We ran PBE0@PBE on beta-Ga2O3 [C2/m] (+1.5% biaxial strain in the (001) plane) and found that its computed band gap is 4.50 eV. Experimentally, unstrained Ga2O3 (β, C2/m) has a band gap of 4.6 eV. We ran SevenNet-0 (machine-learned potential) on Mg4ZnO5 [R-3m, rhombohedral] and found that its volume is 9.8 Å³/atom. We ran PBEsol+U on a nanosheet of CdMnCl4 (+2.4% biaxial strain in its plane) and found that its ionization potential is 7.44 eV. We ran HSE on Al4PAs2Sb [Cm, monoclinic] and found that its computed band gap is 1.56 eV. We ran PET-OMAD-S (machine-learned potential) on NaCl-type ScS (remark: without LO-TO splitting) and found that its highest zone-center phonon is 332 cm-1. When In2GaAs2Sb [P-3m1] (-1.6% biaxial strain in the (0001) plane) is calculated with MACE-MPA-0 (machine-learned potential), the lowest optical phonon at the zone centre (negative if imaginary) is 52.37 cm⁻¹. When cubic CaTiO3 [Pm-3m] (at 16 GPa) is calculated with GGA-PBE, the volume is 10.8 Å³/atom. In the lab, CaTiO3 (Pnma) at ambient pressure shows a volume of 11.18 Å³/atom (diffraction). We ran GGA-PBEsol on rutile-type MgH2 and found that its static dielectric constant is 10.8. We ran r²SCAN on MgCdZnO3 [P3m1, trigonal] (+1% biaxial strain in the (0001) plane) and found that its lowest optical phonon at the zone centre (negative if imaginary) is 32.10 cm⁻¹. We ran SCAN on Sn2GeSiS8 [Cmm2, orthorhombic] and found that its density of states within about 0.4 eV of the Fermi level is 0.142 states/eV per atom. When In3AlO6 [R-3] (R3 order with 12% unlike pairs) is calculated with SevenNet-0 (machine-learned potential), the shear modulus (Hill average) is 58.99 GPa, the Young's modulus (Hill average) is 158.0 GPa, the highest zone-centre vibration of the computed cell is 612.5 cm⁻¹, the energy relative to the R3 order with 50% unlike pairs is 12.46 meV/atom, the Poisson's ratio (Hill average) is 0.339 and the longitudinal speed of sound in a polycrystal is 6.152 km/s. We ran DFT-LDA on Ge3SiO8 [C2] (+2% biaxial strain in the (001) plane, other dimensions held) and found that its hole mass (harmonic mean over directions) is 2.564 m_e, its energy relative to the unstrained cell is 0.751 meV/atom and its mean in-plane stress, positive in tension is 0.807 GPa.